{"compound": "Hf6AlN", "space_group": "R-3", "method": "DFT-r2SCAN", "net spin moment [μB per atom]": 0.00}
{"compound": "Ca2PN3", "space_group": "Cmce, no. 64", "method": "an estimate of Ce³⁺'s light (r2SCAN+U ΔSCF and a learned potential's force constants, scaled to measurement)", "estimated Ce³⁺ 5d–4f photoluminescence (PL) energy [eV]": 2.08}
{"compound": "1T-TaSe2", "method": "r2SCAN+rVV10", "ρ_calc [g/cm^3]": 8.46, "ΔE vs. competing phases [meV per atom]": 32, "cohesive energy (E_coh) [eV/atom]": 5.45, "density of states at the Fermi energy [per eV per atom]": 0.53, "experiment": "density = 8.569 g/cm³ (1T)"}
{"compound": "double perovskite LiLa2RuO6", "method": "r2SCAN+U", "maximum magnetic moment on an individual atom [μB]": 1.64, "net magnetization [T]": 0.00, "energy by which FM order is favored over the best competing order [meV per magnetic atom]": -11, "experiment": "ordered moment = 2.2 μB (for Ru, give or take 0.2, by neutron diffraction)"}
{"compound": "Ba2NbO4", "space_group": "I4/mmm, no. 139", "method": "r2SCAN+rVV10", "ρ_calc [g/cm^3]": 6.43, "ΔE vs. competing phases [meV per atom]": 3, "cohesive energy (E_coh) [eV/atom]": 6.32, "density of states at the Fermi energy [per eV per atom]": 0.27}
{"compound": "Bi3Al5O12", "space_group": "Ia-3d, no. 230", "method": "PBE0", "calculated bandgap [eV]": 5.10}
{"compound": "NaB3", "space_group": "P4/mbm, no. 127", "system": "substitutional chromium on the sodium site", "method": "the study of a defect (r2SCAN, against HSE06's band edges)", "defect formation energy for a midgap Fermi level, minimized over the allowed atomic chemical potentials [eV]": 2.22, "defect formation energy at mid-gap on the lowest-energy site under the most favorable growth conditions [eV]": 2.22}
{"compound": "Rb2Se2", "space_group": "P-62m, no. 189", "method": "DFT-r2SCAN", "ρ_calc [g/cm^3]": 3.46, "ΔE vs. competing phases [meV per atom]": -35, "cohesive energy (E_coh) [eV/atom]": 2.75}
{"compound": "Sc4SiSe3", "space_group": "I4/mmm, no. 139", "method": "r2SCAN+rVV10", "bulk modulus [GPa]": 88}
{"compound": "Th3Ni4Ge4", "space_group": "Immm, no. 71", "method": "DFT-r2SCAN", "atomic volume [Å³/atom]": 18.5}
{"compound": "Sc5Pd2Ga5(013)", "space_group": "Immm, no. 71", "method": "DFT-PBEsol", "workfunction [eV]": 4.07}
{"compound": "TiMn2GaC2", "space_group": "P63/mmc, no. 194", "method": "DFT-r2SCAN", "net spin moment [μB per atom]": 0.00}
{"compound": "AlS", "space_group": "R-3m", "method": "r2SCAN+rVV10", "atomic volume [Å³/atom]": 21.9}
{"compound": "ZrSnSe3", "space_group": "Pnma, no. 62", "method": "HSE06+D3", "calculated bandgap [eV]": 0.97, "experiment": "band gap = 1.0 eV (orthorhombic needle-like phase, single crystal, 300 K, spectroscopic ellipsometry)"}
{"compound": "YMgGa", "space_group": "P-62m, no. 189", "method": "DFT-r2SCAN", "formation energy E_f of the most favorable swap defect between two different elements [eV]": 1.18}
{"compound": "LiCu2S2(20-21)", "space_group": "P-3m1, no. 164", "method": "DFT-r2SCAN", "surface energy per unit area [J m-2]": 0.40}